{"formula": "Al₂InSb₃", "sg": "P-4m2, tetragonal", "xc": "r2SCAN+rVV10", "cell volume per atom [Å³/atom]": 30.9}
{"formula": "Zn₃Pt₁₂Y", "sg": "Im-3m, cubic", "xc": "r2SCAN", "cell volume per atom [Å³/atom]": 15.4}
{"formula": "D019 Ir₃W", "observed": "volume 14.35 Å³/atom (diffraction)", "xc": "r2SCAN+rVV10", "cell volume per atom [Å³/atom]": 14.3}
{"formula": "Al₉Co₁₀Mn", "sg": "P1, triclinic", "xc": "r2SCAN", "cell volume per atom [Å³/atom]": 11.6}
{"formula": "Ba8CaAl12GeO24", "sg": "Pm-3m", "xc": "r2SCAN", "cell volume per atom [Å³/atom]": 19.6}
{"formula": "BeCsSiH₅", "sg": "C2/m, monoclinic", "xc": "r2SCANh", "cell volume per atom [Å³/atom]": 18.1}
{"formula": "SnPtGe", "sg": "F-43m, cubic", "xc": "r2SCAN", "cell volume per atom [Å³/atom]": 20.5}
{"formula": "Sr6Mg2Sb2Te5", "sg": "P-3m1", "xc": "r2SCAN+rVV10", "cell volume per atom [Å³/atom]": 34.9}
{"formula": "AlSc₃", "sg": "P4/mmm, tetragonal", "xc": "r2SCAN", "cell volume per atom [Å³/atom]": 22.4}
{"formula": "Li2Tl", "sg": "P6/mmm", "xc": "r2SCAN", "cell volume per atom [Å³/atom]": 19.0}
{"formula": "Nb₂Cu₂TlRb₃O₂Te₆", "sg": "P2₁, monoclinic", "xc": "HSEsol", "cell volume per atom [Å³/atom]": 32.6}
{"formula": "Mg7Hg7ZnTcSe8S8", "sg": "Pm", "xc": "r2SCAN+rVV10", "cell volume per atom [Å³/atom]": 25.0}
{"formula": "rhombohedral GeTe", "observed": "GeTe (Fm-3m): volume 27.16 Å³/atom (diffraction)", "xc": "r2SCAN", "cell volume per atom [Å³/atom]": 27.9}
{"formula": "Ti2MoC2O2", "sg": "P63/mmc", "xc": "r2SCAN", "cell volume per atom [Å³/atom]": 11.0}
{"formula": "Sc2Ga5RhO12", "sg": "P-1", "xc": "r2SCAN", "cell volume per atom [Å³/atom]": 11.3}
{"formula": "Ag₂Re₂TaTi₂", "sg": "I4/mmm, tetragonal", "xc": "r2SCAN", "cell volume per atom [Å³/atom]": 16.1}